Calculated properties

GLLB-SC predicts that monoclinic ordered AlSe0.625S0.375 (space group Pm) (biaxially strained by +2.4% in the (001) plane, cell otherwise fixed) (remark: doubtful) has a conduction-band effective mass of 0.51 m_0. GGA-PBEsol predicts that orthorhombic ZnAgPt2 (space group Pmmm) (biaxially strained by +2% in the (100) plane, cell otherwise fixed) (remark: without LO-TO splitting) has a highest optical phonon frequency at Γ of 181 1/cm. GGA-PBEsol predicts that monoclinic CrMo3N4 (space group P2/m) (remark: doubtful) has an a-axis lattice constant of 4.844 Å, a length of lattice vector b of 2.804 Å, a lattice parameter c of 5.513 Å, a calculated density of 8.781 g/cm3, an average nearest-neighbor distance of 2.096 Å and a lattice angle β of the conventional cell of 90.05 degrees. LDA gives trigonal AlGa2PAs2 (space group P3m1) a conduction-band effective mass of 0.06 m_0. rVV10+U gives rhombohedral BiAsCr2O6 (space group R3) a conduction-band effective mass of 1.15 m_0. PBE+U predicts that orthorhombic CoAg5O4 (space group Pmn21) has a mean atomic volume of 16 A^3/atom. PET-OMAD-S (machine-learned potential) gives In3GaP4 (space group R3m) a formation energy of -0.2 eV atom⁻¹. CHGNet 0.3.0 (machine-learned potential) predicts that orthorhombic ZnBaF4 (space group Cmc21) has a mean atomic volume of 16 A^3/atom. As measured, ZnBaF4 (Cmc21) has a volume of 14.72 Å³/atom (113 K, diffraction). HSE06@PBE gives Li8PbO6 (space group R-3) (+4.5% shear strain between [1-100] and [0001]) a theoretical energy band gap of 4.0 eV. GGA-PBE gives tetragonal AlCuCo2 (space group P4/mmm) an incompressibility of 173 GPa. PBE+D3 gives rhombohedral Ga2InAlS6 (space group R3) (uniaxial strain ε = +1.5% along [11-20]) a mean atomic volume of 19 A^3/atom. PBE+U predicts that rhombohedral NiYSr3O6 (space group R-3c) has a formation energy of -2.8 eV atom⁻¹. r²SCAN gives Ni3Pd (space group Pmmn) (spins ferromagnetic) a near-Fermi-level density of states (DOS, window half-width ≈ 0.2 eV) of 1.225 states/eV per atom, a near-EF spin polarization of -76.92 % and a largest on-site spin moment of 0.838 μB. BLYP predicts that monoclinic NbHf2TiO8 (space group C2/m) has a net spin moment of 0.1 Bohr magnetons per atom. GGA-PBEsol predicts that orthorhombic ordered Ta0.5Nb0.5O2 (space group Cmmm) (at p = 10 GPa) has a maximum first-shell Nb–neighbour separation r_max of 2.051 Å and a relative change in volume ΔV/V0 of -3.479 %. PET-OMat-S (machine-learned potential) gives tetragonal Al2Ti3Y3C2 (space group P4mm) a lowest optical phonon frequency at Γ (imaginary shown as negative) of 80.07 1/cm. SevenNet-0 (machine-learned potential) gives rhombohedral GeZnSn2O6 (space group R3) (remark: doubtful: it relaxed to a cell whose proportions differ from the given one's by over 8%) a formation energy of -1.5 eV atom⁻¹. HSE06@PBE predicts that a 2D sheet of InBiTe3 (remark: doubtful) has an electron affinity χ of 3.9 eV. PW91 gives tetragonal FeRuSi2 (space group P4/mmm) (at p = 6 GPa) a near-Fermi-level density of states (DOS, window half-width ≈ 0.2 eV) of 0.267 states/eV per atom and an average vF of 3.138 10⁵ m/s. HSE06@PBE gives tetragonal ordered Mg0.5Zn0.5O (space group P-4m2) a theoretical energy band gap of 3.7 eV. Measurements on Mg0.5Zn0.5O (alloy) find a band gap of 4.5 eV (film, metastable solid solution). r²SCAN predicts that tetragonal NiRu (space group P4/mmm) (with the lattice vectors of RuIr) (remark: doubtful; without LO-TO splitting) has a highest optical phonon frequency at Γ of 150 1/cm. GGA-PBE gives orthorhombic Ge3HfO8 (space group Immm) a mean atomic volume of 11 A^3/atom. GGA-PBEsol predicts that LaYO3 (space group P3m1) (+3% biaxial strain in the (0001) plane) (remark: without LO-TO splitting) has a highest optical phonon frequency at Γ of 494 1/cm. MACE-MPA-0 (machine-learned potential) predicts that tetragonal Ru2BiNaO6 (space group P4/mmm) has a formation energy of -1.2 eV atom⁻¹. WC gives Y2ZnO4 (space group R3m) (remark: doubtful: it includes the strain energy of another functional's geometry) a formation energy of -2.8 eV atom⁻¹. GGA-PBEsol predicts that monoclinic Hf5C5O2 (space group C2/m) has a mean distance between the C site and its first-shell neighbors of 2.157 Å. GGA-PBEsol predicts that NbMoCo10 (space group R-3) (remark: doubtful) has a near-Fermi-level density of states (DOS, window half-width ≈ 0.4 eV) of 1.191 states/eV per atom. GGA-PBEsol predicts that In4Al2Sb2PN3 (space group Pm) has a mean atomic volume of 20 A^3/atom. GGA-PBE predicts that Ba2ZrNbO6 (space group P4/mmm) (-4.5% uniaxial strain along [001]) has a mean atomic volume of 14 A^3/atom. r²SCAN predicts that rhombohedral CrInO3 (space group R3c) has a largest on-site spin moment of 2.858 μB. In the lab, CrInO3 (Pnma) shows an ordered moment of 2.5 μB (for Cr, 1.5 K, neutron powder diffraction). HSE predicts that Y2Sc2InN5 (space group I4mm) has a theoretical smallest direct gap of 1.315 eV. PBE+D3(BJ) gives trigonal SnZrS2Se2 (space group P3m1) a formation energy of -1.0 eV atom⁻¹.